Simulation summary

Ti2InC (space group R3m) was studied in PET-OMat-S (machine-learned potential), where its cell volume per atom equals 15.2 Å3/atom.
HgSiAsH (space group P3m1) was studied in LDA, where its cell volume per atom equals 20.8 Å3/atom.
Within HSE06, SrGa2O4 (space group Pnma) is found to have a crystallographic density D_x of 6.303 g/cm3, an average nearest-neighbour interatomic distance of 2.061 Å, an a-axis lattice constant of 9.381 Å, a b of 3.021 Å, a unit-cell edge length c of 10.82 Å and an average nearest-neighbor distance at the 6-coordinate Ga site of 2.030 Å.
Ca2BiSbO6 (space group R-3) was studied in MACE-MPA-0 (machine-learned potential), where its formation energy equals -2.22 eV atom⁻¹.
SrAg2S2 (space group P-3m1) was studied in r2SCAN (remark: without LO-TO splitting), where its top zone-centre optical mode equals 259 cm^-1.
Pd5GeP (space group P4/mmm) was studied in SevenNet-0 (machine-learned potential), where its Voigt–Reuss–Hill shear modulus equals 35.25 GPa, its Hill-averaged Young's modulus equals 98.64 GPa, its elastic stiffness coefficient c11 equals 202.6 GPa, its elastic stiffness coefficient c12 equals 149.1 GPa, its elastic stiffness coefficient c13 equals 137.5 GPa and its elastic stiffness coefficient c33 equals 210.7 GPa.
Measurements on unstrained SnBr2 (Pnma) find a band gap of 3.5 eV (single crystal, 300 K, optical absorption). Within HSE06, SnBr2 (space group C2/m) (+1.5% uniaxial deformation along [100], cell otherwise fixed) is found to have a theoretical smallest direct gap of 2.774 eV.
SrAg2Te2 (space group P-3m1) was studied in HSE06, where its theoretical band gap equals 1.72 eV.